DFT-PBE gives the neutral point defect $\mathrm{V_{N}}$ (site 1 of 2) in Hf$_{4}$CN$_{2}$ (No. 119) (35 atoms per supercell) a mean density of states in a window of roughly ±0.4 eV centred on E$_{F}$ of 0.490 states/eV per atom.
DFT-PBE gives Zn5S2SeTe2 (Imm2) an electron effective mass m* of 0.10 m0.
As measured, GaAlO3 (alloy, R-3c) has a band gap of 6.45 eV (film, XPS energy-loss onset). DFT-PBEsol predicts that GaAlO$_{3}$ (No. 9) has a computed bandgap of 3.31 eV.
DFT-PBE predicts that In2Ga3AlAs6 (C2) has an E$_{f}$ of -0.32 eV/atom.
DFT-r2SCAN gives the (100) face of InGa$_{2}$Sb$_{3}$ (No. 119) (8.9 Å thick film) a specific surface energy of 0.49 J m⁻².
PW91 gives ordered Si$_{0.5}$Sn$_{0.5}$ (No. 51) a mean density of states in a window of roughly ±0.4 eV centred on E$_{F}$ of 0.119 states/eV per atom.
PET-OMAD-S+D3(BJ) (machine-learned potential) gives the neutral point defect $\mathrm{V_{Mo}}$ (site 1 of 4) in ordered MoSe$_{0.75}$S$_{1.25}$ (No. 8) (24-atom host supercell, chemical potentials taken from the elemental phases) a formation energy of 5.61 eV.
HSE06@PBE predicts that a freestanding sheet of ordered GaSe$_{0.5}$S$_{0.5}$ (No. 12) (1L) has a CBM depth below vacuum of 3.36 eV.
DFT-PBE gives the (100) face of Zr$_{2}$Ti$_{2}$NbN$_{5}$ (No. 12) (13.6 Å thick film) a mean nearest-neighbour distance of 2.101 angstrom, a film thickness measured between the outermost atomic centers of 12.29 angstrom and a shortest interatomic contact of 1.988 angstrom.
DFT-PBE predicts that K2Na2Pb2P3N (Fmm2) has a computed bandgap of 0.00 eV.
DFT-PBEsol predicts that a (110) slab of metallic rhodium (Rh) (thickness ~8 Å, Cu replacing the outermost Rh atoms) has a workfunction of 4.86 eV.
DFT-PBE predicts that Cs2AgBi (Cmcm) has a directionally averaged hole effective mass (harmonic mean) of 1.514 m0.
DFT-PBE predicts that the (11$\bar{2}$0) face of YScAlN$_{3}$ (No. 156) (8.0 Å thick film) has an ionization energy of 3.19 eV.
r2SCAN+rVV10 gives body-centered cubic potassium metal a mean density of states in a window of roughly ±0.2 eV centred on E$_{F}$ of 0.701 states/eV per atom and an avg. Fermi velocity v$_{F}$ of 8.993 10⁵ m/s.
DFT-PBEsol gives InGa$_{2}$Al$_{3}$P$_{6}$ (No. 8) an average distance from P to its 4 nearest neighbors of 2.394 angstrom.
DFT-PBEsol gives the (010) face of Na$_{3}$In$_{2}$CoO$_{6}$ (No. 12) (4.7 Å thick film) a specific surface energy of 1.32 J m⁻².
DFT-PBEsol predicts that KRbSn$_{2}$O$_{3}$ (No. 166) has an E$_{f}$ of -1.49 eV/atom.
DFT-PBEsol predicts that the neutral point defect $\mathrm{V_{Si}}$ in magnesium silicon nitride (MgSiN$_{2}$) (No. 156) (36 atoms per supercell) has a largest displacement of a host atom of 0.353 angstrom.
DFT-PBEsol predicts that a (110) slab of ordered Ta$_{0.25}$Nb$_{0.75}$ (thickness ≈ 12 Å) has a mean density of states in a window of roughly ±0.2 eV centred on E$_{F}$ of 1.325 states/eV per atom.
PBE+D3(BJ) gives the point defect $\mathrm{Sn_{Zn}}$ in Li$_{3}$Zn (No. 225) (1/8 substitution) (remark: doubtful: it includes the strain energy of another functional's geometry) a ΔE$_{sub}$ of -1.43 eV.
In the lab, SnSe2 (P-3m1) shows an electron affinity of 5.18 eV (n-type). vdW-DF-cx gives a freestanding sheet of CdI2-type tin(IV) selenide (1L) a CBM depth below vacuum of 5.33 eV.
GLLB-SC gives the (010) face of Ge$_{5}$Si (No. 44) (12.0-Å-thick slab passivated with hydrogen) a computed bandgap of 1.23 eV.
DFT-r2SCAN gives the point defect $\mathrm{Ti_{Sc}}$ in magnesium scandium sulfide (MgSc$_{2}$S$_{4}$) (No. 141) (1/8 substitution) a ΔE$_{sub}$ of 1.76 eV.
rev-vdW-DF2 gives the neutral point defect $\mathrm{V_{H}}$ in titanium monohydride (TiH) (No. 225) (supercell of 54 atoms, under hydrogen-rich conditions) (remark: doubtful: it includes the strain energy of another functional's geometry) a formation energy of 0.75 eV.
DFT-r2SCAN gives Ga$_{2}$AlSb$_{3}$ (No. 44) a computed bandgap of 0.93 eV.
RPBE gives the point defect $\mathrm{Ag_{Pb}}$ in tetragonal lead titanium oxide (25% Ag doping) (remark: doubtful) a total magnetic moment per cell of 0.469 Bohr magnetons and a maximum local spin moment of 0.060 Bohr magnetons.
DFT-PBE predicts that Ir$_{2}$Rh$_{3}$NiAl$_{6}$ (No. 47) has a V/N of 13.4 A^3/atom.
SevenNet-0 (machine-learned potential) gives BaSrRuSnO6 (I-4) an E$_{f}$ of -1.96 eV/atom.
vdW-DF2 predicts that the (110) face of lithium selenogallate (LiGaSe$_{2}$) (No. 122) (10.4 Å thick film) has a CBM depth below vacuum of 3.75 eV.
MS2 gives a sheet of 1T-PtSe2 (P-3m1) (1 layer) an ionization energy of 5.80 eV.
PET-OMat-S (machine-learned potential) gives the point defect $\mathrm{Ag_{Hg}}$ in HgAlInS$_{2}$Se$_{2}$ (No. 5) (1/5 substitution) a ΔE$_{sub}$ of 0.56 eV.
DFT-PBE predicts that the (100) face of In$_{2}$Ga$_{2}$AlAs$_{5}$ (No. 44) (4.1 Å thick film) (remark: doubtful: it includes the strain energy of another functional's geometry) has a specific surface energy of 0.42 J m⁻².